In2Te (R-3m), at 8 GPa by HSE → calculated band gap 0.0 eV
CuVZn6 (P4/mmm) by LDA (VWN) → calculated band gap 0.0 eV
CoIrW (Imm2) by HISS (remark: doubtful: it relaxed to a cell whose proportions differ from the given one's by over 8%) → calculated band gap 0.0 eV
CaMgO2 (Pmmn), (001) in-plane biaxial strain of +2.4%, no out-of-plane cell relaxation by DD-RSH-CAM → calculated band gap 7.1 eV
ScYIr4 (F-43m) by HSE → calculated band gap 0.0 eV
CdHgSeTe (Pm), -0.8% [001] uniaxial strain by HSE → calculated band gap 0.5 eV
Ba3SeTe2 (Immm) by DD-PBE0 → calculated band gap 2.7 eV
Al3As8In5 (R3m) by r²SCAN+rVV10 → calculated band gap 0.6 eV
Cd2SeTe3Zn2 (P-4m2) by PBE0 → calculated band gap 2.2 eV
Ag5InO4 (P2/m) by HSE → calculated band gap 0.0 eV
Hg4Se3Te (P-43m) by PBEsol+D3(BJ) → calculated band gap 0.0 eV
NbS2Se2Sn (P-3m1), -1.2% (0001) biaxial strain by HSE06+D3(BJ) → calculated band gap 0.0 eV
Be3P2 (P63/mmc) by HSE → calculated band gap 1.9 eV
BaGeIn (C2/m) by HSE → calculated band gap 0.0 eV
Al3LaNi (I-4m2) by HSE → calculated band gap 0.0 eV
TiMnRhGe (F-43m), -1.6% biaxial strain in the (001) plane by HSE → calculated band gap 1.0 eV
Sc2NbGaC (P4/mmm) by HSE → calculated band gap 0.0 eV
NaMg2AlS4 (I-42m) by HSE12s → calculated band gap 4.6 eV
Al2CuGa (Cmcm) by GGA-PBEsol → calculated band gap 0.0 eV
InO4Ta (Cmmm), [010], [100] shear strain component = +1.5% by HISS → calculated band gap 5.0 eV
AuK3Se2 (R-3c) by ωB97X → calculated band gap 7.2 eV
ZrTi2TaN4 (P2/m) by optB88-vdW → calculated band gap 0.0 eV
hexagonal close-packed Zn, hcp (A3) input geometry by HISS → calculated band gap 0.0 eV [experiment: band gap 0 eV (a metal, no gap)]
F6InThTl (P-6) by HSE → calculated band gap 3.4 eV
GeMg2N4Sn (Pmn2_1) by HSE → calculated band gap 2.8 eV
IrSrZn2 (R3m) by HSE → calculated band gap 0.0 eV
RbBeAs (P-6m2) by revPBE0 → calculated band gap 2.3 eV
CdSe3Zn2 (Cc) by GW (G0W0 from PBEsol) → calculated band gap 1.7 eV
GeMgN2 (Cm) by vdW-DF2 → calculated band gap 1.0 eV [experiment: GeMgN2 (Pna21): band gap 4.28 eV (film, optical transmittance)]
AlCl6La (Fm-3m) by HSE → calculated band gap 5.2 eV
S2SeTeW2 (Cm), -0.5% [001] uniaxial strain by r²SCAN → calculated band gap 0.6 eV
HgSeSn4Te4 (I4mm) by HSE → calculated band gap 0.0 eV